[HSE06+BSE] MgBeZn2S4 (I-42m): reflectance at 589 nm = 17.16 %, index of refraction at 589 nm = 2.414
[HSE06+D3] CdSn3O4 (I4mm), at 6 GPa: dilatation ΔV/V = -10.04 %
[r2SCAN] InGa5B2Sb8 (R3m): formation energy per atom = 0.1 eV/atom
[r2SCAN] Cu2ZnGaTe4 (I-4), +0.5% uniaxial deformation along [100]: N(E) within ~0.2 eV of EF = 0.445 states/eV per atom, strain energy = 0.140 meV/atom, axial stress under uniaxial loading (tensile positive) = 0.304 GPa
[r²SCAN+D3(BJ)] Au2AlGaSe4 (I222): volume = 24 A^3/atom
[LDA] Pd2B (P63/mmc): volume = 12 A^3/atom; vs expt.: Pd2B (Pnnm): volume 12.47 Å³/atom (diffraction)
[LDA] Li2AgF3 (P-3m1), at 6 GPa (remark: doubtful): harmonic average of the effective mass of holes over crystal directions = 1.770 m_0
[PET-OMat-S (machine-learned potential)] Zn2SnGeAs4 (Ama2): volume = 25 A^3/atom
[HSE06] Mg3Cd3S4Se2 (P3m1), on the lattice of Mg3Zn3S4Se2: calculated minimum direct band gap = 2.662 eV, harmonic average of the effective mass of holes over crystal directions = 0.499 m_0
[r2SCAN] Ta4AlW5 (P4/mmm): volume = 17 A^3/atom
[MACE-MPA-0 (machine-learned potential)] CaSbAsO6 (P312): formation energy per atom = -2.0 eV/atom
[PBEsol] TaCoIrAl5 (Pmm2): volume = 14 A^3/atom
[PBEsol] CaScMn2Ge2 (P-3m1), spins parallel: volume = 18 A^3/atom
[MACE-MPA-0+D3(BJ) (machine-learned potential)] Ca2BiTaO6 (C2/m): K0 = 139 GPa
[TM] rhombohedral BiFeO3 (R3c): largest on-site spin moment = 3.777 Bohr magnetons; vs expt.: ordered moment 3.8 μB (for Fe, approximate)
[GLLB-SC] CdZnTe2 (P-4m2), +1% uniaxial deformation along [110]: me* = 0.09 m_0
[r2SCAN] TlAgMnSnCl6 (R3): volume = 27 A^3/atom
[RPA@r²SCAN] ZrRu2Sn (Fm-3m): formation energy per atom = -0.7 eV/atom
[PBEsol] AlB2-type TaB2 (P6/mmm), +3.6% uniaxial strain along [11-20]: volume = 9 A^3/atom; vs expt.: unstrained TaB2 (P6/mmm): volume 8.90 Å³/atom (diffraction)
[PBEsol] MnO2 (Pnnm), +1.5% biaxial strain in the (001) plane: N(E) within ~0.2 eV of EF = 0.262 states/eV per atom, largest on-site spin moment = 2.429 Bohr magnetons, strain energy = 5.194 meV/atom, average in-plane stress (tensile positive) = 6.338 GPa; vs expt.: unstrained MnO2 (P42/mnm): ordered moment 2.34 μB (for Mn)
[PBEsol] Al8P5Sb3 (Amm2): longitudinal acoustic velocity (polycrystalline average) = 6.098 km/s, S-wave velocity of the polycrystalline material = 3.384 km/s, elastic-constant Debye temperature TD = 392.4 K
[LDA] TiTa4Hf5 (P4/mmm): N(E) within ~0.2 eV of EF = 1.761 states/eV per atom
[PET-OMat-S (machine-learned potential)] Sr3Cd2SnGe (C2/c): K0 = 30 GPa
[HSE06] In3BP4 (Amm2): volume = 22 A^3/atom